DFT results

Calculations on the (111) surface of Gd3Hg5 (space group Cmcm) with r2SCAN (remark: on (111), next to Gd) yield a r2SCAN dissociative adsorption energy of NH3 (adjacent fragments) of -1.15 eV. With r2SCAN, we obtain for BeK2O2 (space group P2_1/c, #14) a theoretical lowest direct bandgap of 3.85 eV. Calculations on Ti3Zr12Ba16GeO48 (space group Fm-3m, #225) with r²SCANh yield a ΔEf of -3.50 eV atom⁻¹. With r2SCAN, we obtain for Zn2CdS3(510) (space group C222_1, #20) a surface energy of 0.61 J/m2. With r2SCAN, we obtain for CrB-type SrGe (space group Cmcm, #63) a G of 31 GPa and an elastic modulus of 74 GPa. With r2SCAN, we obtain for CrB-type CoTh a D_calc of 11.83 g/cm3, an energy relative to competing phases of -55 meV/atom, an E_coh per atom of 5.50 eV atom⁻¹ and a Fermi-level density of states of 0.65 per eV per atom. Calculations on Ba4Nb2WO12 (space group R3m) with a search for surface states (r²SCAN) (remark: a learned potential puts a cut that couldn't be used 0.38 J/m² lower) yield a theoretical band gap narrowing due to unoccupied surface states of 0.00 eV, a theoretical band gap narrowing due to occupied surface states of 0.15 eV and a theoretical energy range of the band gap covered by surface states of 0.15 eV. Calculations on ordered Hg0.5Zn0.5Se(100) (space group I-42d, #122) with r2SCAN yield a surface energy of 0.35 J/m2. Calculations on AgZn2AlSe4 (space group I-42m) with r²SCAN+rVV10 yield a cell volume per atom of 23.3 Å3/atom. In the lab, NiCO3 (R-3c) shows an ordered moment of 1.9 μB (for Ni, at 4.5 K, by neutron diffraction, on a powder). With r2SCAN, we obtain for NiCO3 (space group R-3c) a max. atomic moment of 1.67 Bohr magnetons, a volume magnetization μ0M of 0.00 T and a ferromagnetic stabilization energy relative to the lowest competing magnetic order of -9 meV per magnetic atom. With the study of adsorption in HSE06 (starting from r²SCAN's structures), we obtain for β-MoB(010) a ΔE_ads(CO) at the HSE06 level of -1.68 eV. With r2SCAN, we obtain for V15NbLu16O64 (space group I-4m2, #119) a ΔEf of -3.25 eV atom⁻¹.